First-principles data

| Crystal | Symmetry | Case | Theory | Result | measured |
|---|---|---|---|---|---|
| (110)-oriented SrSn4 surface | Cmcm | 18.3 Å film | hybrid DFT (HSE06) | calculated energy gap 0.00 eV | bulk SrSn4 (Cmcm): band gap 0 eV (a metal, no gap) |
| CdOsF6 | R-3 | - | DFT (r2SCAN) | lattice constant a 5.150 Å; cell length c 14.78 Å | - |